First-principles data

Ga2AlPAs2 (space group I-4m2, no. 119), biaxially strained by -3.6% in the (100) plane, cell otherwise fixed / PBEsol / lowest zone-centre optic mode frequency (negative when imaginary): 69.62 cm⁻¹
HfZr (space group P-6m2, no. 187), under biaxial strain of +2% in the (0001) plane / LDA / lowest zone-centre optic mode frequency (negative when imaginary): 77.84 cm⁻¹
VSn3S7Te (space group R3m) / SevenNet-0 (machine-learned potential) / lowest zone-centre optic mode frequency (negative when imaginary): 42.06 cm⁻¹
rosiaite-type PbSb2O6 / PBE / lowest zone-centre optic mode frequency (negative when imaginary): 68.66 cm⁻¹ / average ε_∞: 4.442 / direction-averaged n(0): 2.107 / birefringence (n_e − n_o): -0.050 [experiment: refractive index = 1.92 (at 589 nm, along c, immersion in Cargille liquids)]
SiC (space group Amm2, no. 38), biaxially strained by +3% in the (001) plane, cell otherwise fixed / PBEsol / lowest zone-centre optic mode frequency (negative when imaginary): 191.5 cm⁻¹
InLiO (space group P4/mmm, no. 123), under biaxial strain of +1% in the (001) plane / MACE-MPA-0 (machine-learned potential) / lowest zone-centre optic mode frequency (negative when imaginary): 79.17 cm⁻¹
GaAl3N4 (space group Pm, no. 6), under biaxial strain of +1% in the (010) plane / r²SCAN / lowest zone-centre optic mode frequency (negative when imaginary): 179.5 cm⁻¹ / average ε_∞: 4.505 / direction-averaged n(0): 2.123
Ti2SiGe (space group P2/m, no. 10), -2.4% strain applied along the [100] axis / PBE / lowest zone-centre optic mode frequency (negative when imaginary): 93.15 cm⁻¹